Computed values

Task: estimate the B3LYP result for A15 Cr3Ga (Pm-3n).
Answer: lattice constant a 5.016 Å
In experiments on it, a = 4.645 Å (Cr3Si type).

Task: estimate the r²SCAN+rVV10 result for rhombohedral cesium germanium tribromide (R3m).
Answer: energy of formation -1.24 eV per atom

Task: estimate the PBE+D3 result for gadolinium calcium oxyborate (Cm).
Answer: theoretical least direct gap 3.47 eV

Task: estimate the r²SCAN0 result for B2 ScCu (Pm-3m).
Answer: lattice constant a 3.251 Å
In the lab, it shows a = 3.257 Å (experimental lattice constant quoted from earlier work).